S2 Se4 Ta1 Te2 W3 (P3m1, No. 156), P3m1 ordering, 8% unlike pairs by rev-vdW-DF2 -> volume 21.4 Å³ per atom
Li1 Pt4 Sc5 (P4/mmm, No. 123) by r²SCAN -> lattice constant a 3.372 Å, lattice constant c 16.09 Å, density 9.182 g/cm³, mean distance to the nearest neighbour 2.849 Å, shortest distance from Li to its first shell of neighbours 3.000 Å, longest distance from Li to its first shell of neighbours 3.372 Å
C9H11ClN2O (P-1, No. 2), under 0.5 GPa by HSE06+D3 -> volume 9.6 Å³ per atom; vs experimental value: C9H11ClN2O (P-1) at ambient pressure: volume 10.41 Å³/atom (293 K, diffraction)
Ga3 In2 N7 Sc2 (I4/mmm, No. 139) by PET-OMat-S (machine-learned potential) (remark: without LO-TO splitting) -> highest zone-center phonon 703 cm⁻¹